We ran HSE on ordered Sr<sub>0.5</sub>Ca<sub>0.5</sub>O (R-3m) and found that its atomic volume is 15.5 Å³ per atom. When Ge3Si (C2/m) (+0.5% uniaxial strain along [100]) is calculated with r²SCAN, the a is 26.12 Å, the cell parameter along the b axis is 3.967 Å, the c-axis lattice parameter is 6.860 Å, the density is 4.614 g/cm^3, the average nearest-neighbor distance is 2.412 Å and the shortest center-to-vertex distance in the Si coordination polyhedron is 2.368 Å. We ran r²SCAN on tetragonal ZnV<sub>2</sub>O<sub>4</sub> (+3% isotropic strain within the (001) plane) and found that its near-Fermi-level density of states (DOS, window half-width ≈ 0.4 eV) is 0.543 states/eV per atom and its highest spin magnetic moment among all atomic sites is 1.675 Bohr magnetons. When unstrained ZnV2O4 (I41/amd) is measured, the ordered moment is 0.65 μB (for V, 1.8 K, neutron powder diffraction). We ran GGA-PBEsol on Bi2WO6 (Aea2) (-1.5% biaxial strain in the (001) plane) and found that its E<sub>strain</sub> is 3.728 meV atom⁻¹ and its average in-plane normal stress (+ tensile, − compressive) is -2.955 GPa. We ran HSE06@PBE on calcium nitride chloride (R-3m) and found that its calculated min. direct gap is 3.676 eV. We ran r²SCAN on TiCo4Ni (F-43m) (remark: doubtful) and found that its atomic volume is 11.8 Å³ per atom. We ran SOGGA on AgAu3O4 (P1) and found that its near-Fermi-level density of states (DOS, window half-width ≈ 0.4 eV) is 0.252 states/eV per atom. When Cd2SeTe (P-4m2) is calculated with GGA-PBEsol (remark: without LO-TO splitting), the maximum zone-center phonon frequency (no LO-TO splitting) is 169 cm^-1. We ran GGA-PBEsol on Os<sub>4</sub>FeGa<sub>5</sub> (P4/mmm) (-0.8% isotropic strain within the (110) plane) and found that its a is 2.997 Å, its c-axis lattice parameter is 14.70 Å, its density is 14.66 g/cm^3, its average nearest-neighbor distance is 2.557 Å, its shortest center-to-vertex distance in the Fe coordination polyhedron is 2.497 Å and its maximum distance from Fe to its first-shell neighbors is 2.523 Å. We ran GGA-PBEsol on ordered Hf<sub>2</sub>In<sub>0.5</sub>Ga<sub>0.5</sub> (Cmmm) and found that its atomic volume is 20.3 Å³ per atom. When Sc<sub>3</sub>GeN (Pm-3m) (at 3 GPa) is calculated with N12, the atomic volume is 15.5 Å³ per atom. When Ti<sub>3</sub>ZrO (Pm-3m) is calculated with vdW-DF2, the near-Fermi-level density of states (DOS, window half-width ≈ 0.2 eV) is 0.897 states/eV per atom, the G<sub>Hill</sub> is 55.46 GPa, the aggregate Young's modulus Y (VRH) is 145.3 GPa, the elastic constant C<sub>11</sub> is 174.3 GPa, the elastic constant C<sub>12</sub> is 103.6 GPa and the elastic constant C<sub>44</sub> is 74.95 GPa. We ran r²SCAN on Cd2HfZrN4 (Cmmm) and found that its near-Fermi-level density of states (DOS, window half-width ≈ 0.4 eV) is 0.223 states/eV per atom and its relative energy E<sub>rel</sub> (reference: P2/m ordering) is 221.4 meV atom⁻¹. When Pt<sub>4</sub>CoAl<sub>5</sub> (P4/mmm) (strained +4.5% in shear between [001] and [100]) is calculated with LDA, the calculated E<sub>gap</sub> is 0.00 eV. When TiSn4S4Se6 (P3m1) is calculated with rev-vdW-DF2, the atomic volume is 24.2 Å³ per atom. When TaSn2S2Se4 (C2/m) is calculated with LDA (remark: doubtful: it includes the strain energy of another functional's geometry), the E<sub>form</sub> is -0.54 eV/atom. When uranium diantimonide (Pa-3) is calculated with r²SCAN, the net magnetic moment μ is 0.67 Bohr magnetons per atom. When Y<sub>2</sub>SnTe<sub>4</sub> (Cm) (at 1.5 GPa) is calculated with r²SCAN, the m<sub>e</sub>* is 0.36 mₑ. When L12 Ni3Pt (Pm-3m) is calculated with r²SCAN, the net magnetic moment μ is 0.68 Bohr magnetons per atom. Measurements on it find a saturation moment per atom of 0.38 μB (Cu3Au type (L1_2), ordered, annealed, ordered; extrapolated to 0 K). We ran GGA-PBEsol on Mn<sub>2</sub>FeAs (F-43m) ([111] axis strained uniaxially by -0.5%) and found that its near-Fermi-level density of states (DOS, window half-width ≈ 0.2 eV) is 0.778 states/eV per atom, its average Fermi velocity is 1.673 10⁵ m/s, its spin polarisation of the electronic states near the Fermi level is 96.82 %, its highest spin magnetic moment among all atomic sites is 2.621 Bohr magnetons, its E<sub>strain</sub> is 0.304 meV atom⁻¹ and its uniaxial normal stress (compression negative) is -1.662 GPa. When HfTaW2Si4C8 (Cm) is calculated with r²SCAN, the a is 22.71 Å, the cell parameter along the b axis is 3.179 Å, the c-axis lattice parameter is 5.506 Å, the density is 8.042 g/cm^3, the average nearest-neighbor distance is 1.947 Å and the angle β between the conventional lattice vectors a and c is 103.6 °. When GaIn<sub>4</sub>AsSb<sub>4</sub> (R3m) is calculated with OFR2, the calculated E<sub>gap</sub> is 0.00 eV. When NiNa<sub>2</sub>CuO<sub>4</sub> (P2/m) is calculated with PBEsol+SOC, the near-Fermi-level density of states (DOS, window half-width ≈ 0.2 eV) is 0.433 states/eV per atom, the highest spin magnetic moment among all atomic sites is 0.792 Bohr magnetons and the magnitude of the largest atomic orbital magnetic moment is 0.067 Bohr magnetons. When Ge<sub>2</sub>SiC (R3m) is calculated with GGA-PBEsol, the elastic constant C<sub>33</sub> is 245.8 GPa, the elastic constant C<sub>44</sub> is 46.10 GPa, the Poisson's ratio from the Hill-averaged bulk and shear moduli is 0.290, the empirical-model Hv is 7.251 GPa, the isotropic aggregate V<sub>P</sub> is 5.793 km s⁻¹ and the aggregate shear-wave velocity V<sub>S</sub> is 3.153 km s⁻¹.